Simulation summary

Li2Al2Se3Te (C2) was studied in mBJ (remark: doubtful), where its hole eff. mass (directional harmonic avg.) equals 0.781 m₀. Within PBE, MgHfO$_{3}$ (R32) (remark: doubtful: it includes the strain energy of another functional's geometry) is found to have an enthalpy of formation of -3.14 eV/atom. 4H-SiC (P63mc) (at 9 GPa) was studied in PBEsol, where its lowest optical phonon frequency at Γ (imaginary shown as negative) equals 188.2 cm⁻¹ and its ε$_{∞}$ (isotropic average) equals 7.065. Experimentally, SiC (4H, P63mc) at ambient pressure has an electronic permittivity of 6.78 (along c). BaTi$_{2}$HfO$_{6}$ (R32) (P = 6 GPa) was studied in PBE, where its D(E) averaged from about 0.2 eV below to about 0.2 eV above E$_{F}$ equals 0.362 states/eV per atom, its spin polarization ratio near the Fermi energy equals 49.73 % and its maximum local spin moment equals 0.789 μ_B. In$_{3}$GaPSb$_{3}$ (Pmm2) was studied in PBE, where its V/N equals 32.2 Å³ per atom. Within PET-OMat-S (machine-learned potential), Sc$_{3}$Ta$_{3}$Cd$_{2}$ (P-4m2) (+1% equibiaxial strain in (100)) is found to have a V/N of 20.4 Å³ per atom. Al$_{5}$P$_{4}$As (R3m) was studied in AM05, where its effective mass of electrons equals 0.33 m₀. BN (Fm-3m) was studied in LDA, where its V/N equals 5.2 Å³ per atom. In the lab, BN (F-43m) shows a volume of 5.91 Å³/atom (diffraction).